Simulation summary

Crystal & Space group & System & Theory & Result & experiment \\
\hline
Ga$_{4}$SnSb$_{2}$Te & I-42m & at p = 8 GPa & MS0 & cell volume per atom 26 A^3/atom & - \\
Ba3Sr3P3ICl2 & Cm & - & DFT-LDA & calculated minimum vertical band gap 1.348 eV & - \\
trigonal BaSi$_{2}$ & - & +2.4% uniaxial deformation along [0001] & DFT (PBEsol) & cell volume per atom 25 A^3/atom & unstrained BaSi2 (P-3m1): volume = 25.20 Å³/atom (diffraction) \\
Sr$_{2}$ScSbO$_{6}$ & Fm-3m & - & DFT (PBEsol) & static dielectric constant ε$_{0}$ 45 & Sr2ScSbO6 (tetragonal): static permittivity = 12.5 (at 1 MHz) \\